Lattice constant a: calculated and measured

CsMo3Te3 (P63/m)
- calculated, r²SCAN: 10.34 Å
- lab: 10.08 Å
- lab: 10.086 Å (Tl2Mo6Se6 type, single crystal, X-ray diffraction)

LuTlTe2 (R-3m)
- calculated, PBEsol: 4.297 Å
- calculated, PBE: 4.391 Å
- lab: 4.41 Å (α-NaFeO2 type)

LaAgSb2 (P4/nmm)
- calculated, PBE0: 4.386 Å
- calculated, MS2: 4.39 Å
- calculated, HSE06: 4.387 Å
- calculated, r²SCAN: 4.404 Å
- calculated, vdW-DF-cx: 4.393 Å
- calculated, LDA: 4.344 Å
- calculated, PBEsol: 4.377 Å
- calculated, r2SCAN+rVV10: 4.388 Å
- lab: 4.39 Å (tetragonal high-temperature phase)
- lab: 4.394 Å (tetragonal layered, single crystal, 240 K, single-crystal X-ray diffraction)
- lab: 4.391 Å (tetragonal ZrCuSi2-type, powder XRD)

tennantite (Cu12As4S13)
- calculated, PBEsol: 10.05 Å
- lab: 10.19 Å (tennantite, tetrahedrite type)
- lab: 10.21 Å (tennantite)
- lab: 10.168 Å
- lab: 10.211 Å (tennantite, natural mineral with minor Sb, X-ray powder diffraction)

antiperovskite Ti3InN
- calculated, PBE: 4.201 Å
- calculated, PBEsol: 4.15 Å
- calculated, r²SCAN: 4.187 Å
- lab: 4.19 Å (powder)

hcp Zn (P63/mmc)
- calculated, vdW-DF-cx: 2.603 Å
- calculated, PBE0: 2.638 Å
- calculated, B3LYP: 2.643 Å
- calculated, HSE06: 2.642 Å
- calculated, optB86b-vdW: 2.609 Å
- calculated, PBEsol: 2.609 Å
- calculated, r²SCAN: 2.602 Å
- calculated, PBE: 2.638 Å
- lab: 2.665 Å (293 K)
- lab: 2.66 Å (hexagonal)
- lab: 2.665 Å (hexagonal)
- lab: 2.665 Å (hcp, 298 K)

MoAl5 (P6322)
- calculated, r²SCAN: 4.87 Å
- calculated, PBEsol: 4.879 Å
- calculated, PBE: 4.912 Å
- lab: 4.912 Å (diffraction)

Np (P4/nmm)
- calculated, r²SCAN: 4.57 Å
- calculated, PBEsol: 4.558 Å
- lab: 4.9 Å (β (Ad), form stable at 278-540 C)